Simulation summary

With SevenNet-l3i5 (machine-learned potential), we obtain for silver indium ditelluride (Pna21, orthorhombic) a formation energy of -0.3 eV/atom. In the lab, AgInTe2 (I-42d) shows a formation enthalpy of -115 kJ/mol (at 298 K, by electromotive force measurements). Calculations on AlSiSbN4 (R3, rhombohedral) with MS2 (remark: doubtful: it includes the strain energy of another functional's geometry) yield a formation energy of -0.2 eV/atom.